Ta3W2Mo [No. 65] by PET-MAD-S 1.6 (machine-learned potential) -> B_0 181 GPa
MnFe2Pb3 [No. 65] by PBEsol -> B_0 81 GPa
TaPtSe2Te2 [No. 164] by rVV10 -> B_0 41 GPa
Rb2CdSnTe4 [No. 121] by PET-OMAD-S+D3(BJ) (machine-learned potential) -> B_0 25 GPa
Ba4CoAu [C2/m], on the lattice of Ba4PtAu by PBEsol -> B_0 9 GPa
AlPO4 [No. 63] by r2SCAN -> B_0 138 GPa [observed: bulk modulus 118 GPa]
Sc2Ir [No. 140] by PET-OMAD-S (machine-learned potential) -> B_0 104 GPa
NaLi2Rh3Te6 [No. 148] by PBEsol -> B_0 46 GPa
Bi4SeSTe4 [No. 6] by PET-OMAD-S+D3(BJ) (machine-learned potential) -> B_0 43 GPa
NaHSe [No. 129] by BEEF-vdW (remark: doubtful: it relaxed to a cell whose proportions differ from the given one's by over 8%) -> B_0 8 GPa
ZrAlFe3Co [No. 160] by PET-OMat-S (machine-learned potential) (remark: not the ground state) -> B_0 108 GPa
CdScPdNi [No. 216] by PET-OMat-S (machine-learned potential) -> B_0 115 GPa
AgAuSn [No. 216] by PBEsol -> B_0 90 GPa
Ga7As6Sb [No. 160] by PET-OMat-S (machine-learned potential) -> B_0 56 GPa
BaRu2SiP [No. 107] by r2SCAN -> B_0 81 GPa
Li4IrO4 [No. 87] by HISS (remark: not the ground state) -> B_0 73 GPa
MgHg5S2Te4 [No. 156] by PBEsol -> B_0 44 GPa
C22H12S4 [P-1] by r2SCAN+D3(BJ) -> B_0 14 GPa
SrBa4O5 [No. 12] by rigid-ion Morse (force field) -> B_0 60 GPa
AsNO [No. 24], on the lattice of PNO by PBEsol -> B_0 72 GPa
Zr6ZnBi2 [No. 189] by HSE06 -> B_0 111 GPa
ZrWS4 [No. 10] by rev-vdW-DF2 -> B_0 46 GPa
Mn2PdNi6 [C2/m] by SevenNet-0 (machine-learned potential) -> B_0 154 GPa
Mg4Pt2PdAg [No. 166] by r2SCAN -> B_0 108 GPa